Calculated properties

formula	symmetry	system	experimental value	theory	cell volume per atom [Å³ per atom]
Cr3Si-type V3Pt	-	-	volume 13.95 Å³/atom (diffraction)	PET-OMat-S (machine-learned potential)	13.9
K2HgSnSe4	I-42m	at 4 GPa	K2HgSnSe4 (I-42m) at ambient pressure: volume 28.27 Å³/atom (diffraction)	r2SCAN meta-GGA	25.6
Mg1 Pt2 Y1	#123	-	-	HSEsol+SOC	18.0
post-aragonite SrCO3	Pmmn	-	SrCO3 (Pnma): volume 12.84 Å³/atom (diffraction)	GGA-PBEsol	11.5
Ir1 Pt2 Sc3	#12	-	-	r2SCAN meta-GGA	17.3
La1 Pd4 Zn1	#65	-	-	SCAN+rVV10	17.7
Al1 Pt1 Ru1 Ti1	#216	-	-	r2SCAN meta-GGA	14.4
Ni2 Zn3 Zr1	#191	-	-	GGA-PBEsol	13.8